Compound	Space group	System	lab value	Method	Remark	Result
Au$_{3}$La$_{3}$Sb$_{4}$	I-43d	Bi on the Sb site (Bi$_\text{Sb}$), 1 in 16	undoped Au3La3Sb4 (I-43d): band gap 0.15 eV (polycrystal, optical reflectivity)	HSE06	-	computed largest energy gap near the Fermi level 0.896 eV; computed energy gap between occupied and unoccupied states 0.896 eV
(1 1 0)-oriented Ni$_{3}$Pd surface	P4/mmm	5.5 Å film	-	BLYP+SOC	-	N(E) within ~0.2 eV of E$_{F}$ 1.618 states/eV per atom; largest atomic spin magnetic moment 0.757 Bohr magnetons; maximum absolute local orbital moment 0.095 Bohr magnetons
Sn$_{4}$Si$_{4}$C$_{3}$Ge$_{5}$	P1	Sb on the Si site (Sb$_\text{Si}$) (site 1 of 4), 1 in 8	-	r2SCAN+SOC	doubtful: it includes the strain energy of another functional's geometry	substitution energy E$_{sub}$ 0.27 eV
OsO$_{2}$Cl$_{2}$	I4/mmm	isolated sheet, 2 layers	-	r2SCAN+D3(BJ)-ATM	doubtful	cleaving energy 0.26 J m-2
Al$_{6}$Sr$_{5}$	P-6m2	Ba on the Sr site (Ba$_\text{Sr}$) (14-fold site), 1 in 20	-	PBEsol	-	substitution energy E$_{sub}$ 0.04 eV
(1 1 0)-oriented SnFeMn$_{2}$ surface	F-43m	8.4 Å film	-	LDA	-	vacuum work function 4.32 eV
Ga$_{2}$Nb$_{5}$Sb	I4/mcm	-	-	r2SCAN+SOC	-	N(E) within ~0.4 eV of E$_{F}$ 0.322 states/eV per atom
LaCa$_{2}$Se$_{3}$	P-3m1	P on the Se site (P$_\text{Se}$) (next to 3 Ca and 3 La), 1 in 12	-	PBEsol	-	N(E) within ~0.4 eV of E$_{F}$ 0.256 states/eV per atom
Zn$_{3}$HgCdSe$_{5}$	Cm	-	-	PBEsol	doubtful: the gap is so narrow that the bands may be crossed or inverted	computed band gap E$_{g}$ 0.13 eV
(1 1 0)-oriented Al$_{3}$PdCo$_{2}$ surface	P4/mmm	7.9 Å film	-	PBEsol	-	magnetic moment 0.14 μB per atom
Fe3Ni3Pd2	Cmmm	-	-	WC	doubtful: it includes the strain energy of another functional's geometry	ΔH$_{mix}$ relative to Fe$_{3}$Pd$_{5}$ (Cmmm) and Fe$_{3}$Ni$_{5}$ (Cmmm) 33.02 meV atom⁻¹
(0 0 1)-oriented CuRbTe$_{3}$ surface	C2/c	7.7 Å film	-	optB88-vdW	-	electron affinity 4.46 eV